Calculated properties

When MnFeSi (P3m1) is calculated with r2SCAN, the bulk modulus is 179 GPa.

We ran LDA on the (0001) Sc$_{4}$HfN$_{4}$ surface (R$\bar{3}$m) and found that its surface energy is 1.60 J/m².

We ran r²SCAN+rVV10 on Pr$_{2}$SeS$_{2}$ (P$\bar{3}$m1) (remark: 4f levels left out) and found that its computed band gap is 2.21 eV.

When the (10$\bar{1}$2) SrLaPt$_{8}$B$_{2}$ surface (P6/mmm) is calculated with r2SCAN, the work function is 4.45 eV.

We ran r2SCAN on the (121) La$_{3}$Pd$_{4}$Zn$_{4}$ surface (Immm) and found that its surface energy is 0.98 J/m².

We ran r²SCAN+U on CsCrF$_{4}$ (P$\bar{6}$2m) and found that its shear modulus is 22 GPa and its Young's modulus is 54 GPa.

When B20 CoSi (P213) is calculated with PBEsol, the bulk modulus is 242 GPa. As measured, it has a bulk modulus of 207 GPa.

When the point defect C$_{\mathrm{i}}$ in Hg$_{2}$ZnTe$_{3}$ (Cc) is calculated with r²SCAN+rVV10 (remark: with the framework broken), the binding energy of one added C atom is -4.76 eV.

When the (01$\bar{1}$2) γ-iron orthosilicate surface (Fd$\bar{3}$m) (on: cation) is calculated with r²SCAN+U (remark: with the H2O split), the adsorption energy of H2O on a metal or metalloid ion is -1.76 eV and the adsorption energy of CO on a metal or metalloid ion less that of H2O is 1.12 eV.

When the (010) Ti$_{5}$TaC$_{3}$ surface (C2/m) is calculated with r2SCAN, the adsorption energy of H by r2SCAN is -1.224 eV.

When BGGSe (BaGa$_{2}$GeSe$_{6}$) (P1) is calculated with r2SCAN, the density is 5.00 g/cm³, the energy above competing phases is 6 meV/atom and the cohesive energy is 3.66 eV/atom. Experimentally, BaGa2GeSe6 (trigonal, R3) has a density of 5.201 g/cm³ (X-ray density).

When Ag16Mg7HgGe8O32 (I-4) is calculated with r2SCAN, the energy of formation is -1.39 eV per atom.

We ran r2SCAN on Cd1 Cu2 Ge1 S3 Se1(110) (Pmn2₁) and found that its surface energy is 0.32 J/m².

When the dilute limit of Be doping in Ti$_{3}$B$_{4}$ (Immm) is calculated with r2SCAN, the heat of solution of Be on B's site is 0.15 eV, the heat of solution of Be on B's site at saturation is 0.43 eV and the change of volume by one atom of Be on B's site is 3.5 Å³.

When Sc$_{2}$PdAg (Fm$\bar{3}$m) is calculated with r2SCAN, the surface energy of the lowest termination of the easiest face is 1.22 J/m² and the work function of the lowest termination of the easiest face is 3.58 eV.

We ran HSE06 on NaAg$_{15}$Ga$_{16}$Se$_{24}$S$_{8}$ (P1) and found that its volume is 24.3 Å³ per atom.

When a Li₂PrGe₂(103) slab (I4/mmm, No. 139) is calculated with r2SCAN, the surface energy is 1.02 J/m².

We ran r2SCAN on BaAl2Te2Se2 (Cccm) and found that its volume is 33.0 Å³ per atom.

When the (107) Hf$_{2}$Au surface (I4/mmm) is calculated with r2SCAN, the work function is 3.97 eV.

We ran r²SCAN+rVV10 on palladium thiophosphate (Pd$_{3}$P$_{2}$S$_{8}$) (P$\bar{3}$m1) and found that its net moment is 0.00 μB per atom.

We ran r²SCAN+rVV10 on the (21$\bar{3}$0) MoTe surface (P6$_{3}$/m) and found that its surface energy is 0.19 J/m².

When Cu2CdIn2Se5 (C2221) is calculated with r2SCAN, the bulk modulus is 59 GPa.

When the (010) MgMo$_{3}$S$_{4}$ surface (P$\bar{1}$) is calculated with r²SCAN+rVV10, the surface energy is 0.55 J/m².

When a neutral C vacancy in Mo5C2 (C2/c) is calculated with r²SCAN with the RPA's correction, the energy of a vacancy of the most electronegative element with the RPA's correction is 1.41 eV.

When the (001) Y$_{5}$NiS$_{4}$ surface (I4/m) is calculated with r2SCAN, the adsorption energy of whole NH3 in r2SCAN is -0.95 eV.

We ran r2SCAN on thallium gallium diselenide (TlGaSe$_{2}$) (I4/mcm) and found that its volume is 26.5 Å³ per atom. Measurements on it find a volume of 26.01 Å³/atom (diffraction).

We ran r2SCAN on VNiAl (P4mm) and found that its density is 5.97 g/cm³, its energy above competing phases is 96 meV/atom, its cohesive energy is 4.67 eV/atom and its states at Fermi level is 0.45 per eV per atom.

When Ba2GeS4 (Pnma) is calculated with r2SCAN, the energy of formation is -1.70 eV per atom.

We ran r2SCAN on Ni3Sn-type Ni$_{3}$In and found that its density is 9.52 g/cm³, its energy above competing phases is 51 meV/atom and its states at Fermi level is 0.65 per eV per atom.

We ran r2SCAN on Sc$_{4}$V$_{23}$NiGe$_{24}$ (C2) and found that its density is 6.71 g/cm³, its energy above competing phases is 17 meV/atom, its cohesive energy is 4.71 eV/atom and its states at Fermi level is 0.31 per eV per atom.

When the (210) Pd$_{2}$Tl surface (Pnma) is calculated with r2SCAN, the adsorption energy of whole H2O in r2SCAN is -0.35 eV.

We ran PBEsol on ThCr2Si2-type YIr$_{2}$Si$_{2}$ and found that its volume is 16.1 Å³ per atom. In the lab, YIr2Si2 (P4/nmm) shows a volume of 16.12 Å³/atom (293 K, diffraction).